First-principles data

| compound | symmetry | case | method | remark | largest atomic spin magnetic moment [μB] | expt. |
|---|---|---|---|---|---|---|
| monoclinic OsHBr$_6$ | #12 | - | r2SCAN+D3(BJ) | - | 1.916 | - |
| tetragonal Ir-Co-Pt compound IrCo$_2$Pt | #129 | - | DFT-HSE06 | doubtful: the result may owe much to the strain of another method's geometry | 2.276 | - |
| Ba2IrZnO6 | Fm-3m | - | r2SCAN+D3(BJ)-ATM | not the ground state | 1.313 | - |
| orthorhombic MnNiS$_4$ (manganese nickel sulfide) | #74 | nitrogen atom occupying a sulfur lattice site (N$_{S}$) (next to 2 Mn and 1 Ni), 12.5% N doping | HISS | not the ground state; doubtful: the result may have an error that comes from the set-up or the analysis | 3.254 | - |
| Ba3RuCu2O9 | P-3m1 | - | HSEsol | - | 0.957 | - |
| RbCo3O6 | - | (010) film, about 13 Å thick (on the ordered crystal's own axes), with Ir for the outermost Co | HSE12 | - | 1.152 | - |
| tetragonal CsMnF$_4$ (cesium manganese fluoride) | #85 | - | DFT-PBEsol | - | 3.329 | ordered moment 4 μB (for Mn, 2.2 K, neutron powder diffraction) |
| YCr2O6 | P-31m | - | DFT-HSE06 | - | 1.892 | - |
| tetragonal WV$_2$O$_6$ (tungsten vanadium oxide) | #136 | (100) face, 9.3 Å thick | DFT-HSE06 | doubtful: the run may have ended in a false, metastable or unconverged electronic or spin state | 1.591 | - |
| tetragonal Cs$_4$RuO$_4$ (cesium ruthenium oxide) | #87 | (001) face, 11.8 Å thick | BEEF-vdW | not the ground state | 1.317 | - |
| trigonal Ba$_2$NiF$_6$ (barium nickel fluoride) | #164 | - | WC | - | 1.679 | Ba2NiF6 (tetragonal, I4/mmm): ordered moment 1.9 μB (for Ni, 4.2 K) |
| Mg$_2$Cr$_2$O$_7$ (magnesium chromium oxide) | - | film with its surfaces parallel to the (110) planes, thickness t ≈ 15 Å (ordered-cell indices), Se substitution at the outermost O sites | DFT-r2SCAN | - | 1.811 | - |